Computed values

[rev-vdW-DF2] BN (#187), starting prototype: WC: calculated energy gap = 0.00 eV; vs lab value: BN (hexagonal, P63/mmc): band gap = 6.0 eV
[LDA (VWN)] Re2SeTe3 (P21/m): density of states N(E) averaged over approximately EF ± 0.4 eV = 0.534 states/eV per atom
[DFT-LDA] Ga4Al3As7 (#160): CBM effective mass = 0.06 m_0
[DFT (PBEsol)] body-centered cubic Li: crystal density = 0.574 g/cm3, ⟨dNN⟩ = 2.965 angstrom, unit-cell parameter a = 3.424 angstrom, ⟨d⟩ from the Li site to its 8 NNs = 2.965 angstrom; vs lab value: density = 0.53 g/cm³, a = 3.49 Å (bcc)
[PBE+U] HgCoAlO4 (#74): formation energy = -1.81 eV/atom
[PET-MAD-S 1.6 (machine-learned potential)] La2ScAlO6 (#87), +1.5% biaxial strain in (100), no Poisson relaxation: strain energy = 6.976 meV atom⁻¹, direction-averaged in-plane stress σip (positive for tension) = 6.015 GPa
[DFT (PBEsol)] ScAlO3 (#155), in the unit cell of GaAlO3: calculated minimum vertical band gap = 4.735 eV
[r2SCAN+rVV10] PbCdI4 (#156): formation energy = -0.98 eV/atom
[SevenNet-0+D3(BJ) (machine-learned potential)] HfPtS4 (#10) (remark: without LO-TO splitting): highest-frequency Γ mode without LO–TO splitting = 340 cm-1
[DFT (PBEsol)] CaMg2Bi2 (P-3m1), +1.5% uniaxial strain along [0001]: hole eff. mass (directional harmonic avg.) = 0.119 m_0, strain energy = 0.975 meV atom⁻¹, uniaxial tensile stress (negative in compression) = 0.791 GPa; vs lab value: unstrained CaMg2Bi2 (P-3m1): hole mass = 0.46 m_e (single crystal, density-of-states mass from room-temperature Seebeck and Hall data)
[DFT (PBE)] Mg7Mn (Fm-3m) (remark: not the ground state): density of states N(E) averaged over approximately EF ± 0.2 eV = 0.679 states/eV per atom, spin polarisation near the Fermi level = -38.10 %, largest atomic spin magnetic moment = 3.727 μ_B
[DFT (PBE)] MnFe3Pt4 (#139), in the unit cell of MnFe3Ni4: density of states N(E) averaged over approximately EF ± 0.2 eV = 0.983 states/eV per atom, spin polarisation near the Fermi level = 28.46 %, largest atomic spin magnetic moment = 2.474 μ_B
[DFT-LDA] ScZrMnCo (#99): mean atomic volume = 14.7 Å^3/atom
[r2SCAN+D3(BJ)] ZrSnSe4 (P-3m1), -2% biaxial strain in the (0001) plane: calculated minimum vertical band gap = 1.172 eV
[DFT (PBE)] Al2AsSb (P3m1) (remark: doubtful: the gap is so narrow that the bands may be inverted): hole eff. mass (directional harmonic avg.) = 0.200 m_0
[MACE-MPA-0 (machine-learned potential)] MoCd6 (#225): mean atomic volume = 21.9 Å^3/atom
[HSE06 hybrid DFT] Ge3Si (#164), +0.8% strain applied along the [0001] axis: calculated energy gap = 0.77 eV
[DFT (PBEsol)] CsZnF3 (#221) (remark: doubtful): hole eff. mass (directional harmonic avg.) = 1.188 m_0
[PET-OMat-S (machine-learned potential)] Fe4MnNi2 (#166) (remark: without LO-TO splitting): highest-frequency Γ mode without LO–TO splitting = 257 cm-1
[GFN1-xTB (tight binding)] W7Mo (#12), +2.4% biaxial strain in (001), no Poisson relaxation: strain energy = 33.22 meV atom⁻¹, direction-averaged in-plane stress σip (positive for tension) = 11.72 GPa
[HSE06@PBE] PbHgS2 (#160): calculated minimum vertical band gap = 1.656 eV
[DFT (PBE)] Sn3CdO4, isolated sheet (remark: doubtful): CBM depth below vacuum = 3.58 eV
[DFT (PBE)] LiNbSO (Pmm2), -0.8% uniaxial strain along [100]: mean atomic volume = 15.3 Å^3/atom
[RPBE] MgAgAs-type ScAuSn, +3% axial strain along [001] at fixed cross-section: frequency of the lowest Γ-point optical mode (negative values denote imaginary frequencies) = 131.4 cm-1